Simulation summary

| Formula | Space group | Case | experiment | Method | V/N [A^3/atom] |
|---|---|---|---|---|---|
| WIr3Co2 | C2/m, monoclinic | - | - | PBEsol | 13.2 |
| pyrochlore In2Ge2O7 | - | +0.75% biaxial strain in the (111) plane | unstrained In2Ge2O7 (C2/m): volume 12.73 Å³/atom (300 K, diffraction) | HSE06 | 10.5 |
| Ga6AlN2As5 | Cm, monoclinic | - | - | PET-OMat-S (machine-learned potential) | 19.6 |
| BaZrPd2Sb2 | P-3m1, trigonal | - | - | PBEsol | 24.0 |
| BaVO3 | Pm-3m | -3% uniaxial strain along [111] | - | MACE-MPA-0 (machine-learned potential) | 12.7 |
| TaSiC2 | P3m1, trigonal | - | - | PET-OMat-S (machine-learned potential) | 12.4 |
| CuInTe2 | I-42d, tetragonal | -1.5% uniaxial strain along [001] | unstrained CuInTe2 (I-42d): volume 29.33 Å³/atom (diffraction) | PBEsol | 29.5 |
| CGa4Br6O | R3m, rhombohedral | at 1 GPa | - | PET-MAD-S 1.6+D3(BJ) (machine-learned potential) | 27.4 |
| LuNbO4 | I4_1/amd, tetragonal | - | - | HSE06 | 14.1 |
| InNbO4 | P2/c, monoclinic | +1% uniaxial strain along [010] | unstrained InNbO4 (P2/c): volume 11.96 Å³/atom (diffraction) | PBEsol | 12.1 |
| BeZnGe2As4 | I-42m | - | - | optPBE-vdW | 22.2 |
| Lu2IrCo | P4/mmm, tetragonal | - | - | N12 | 17.8 |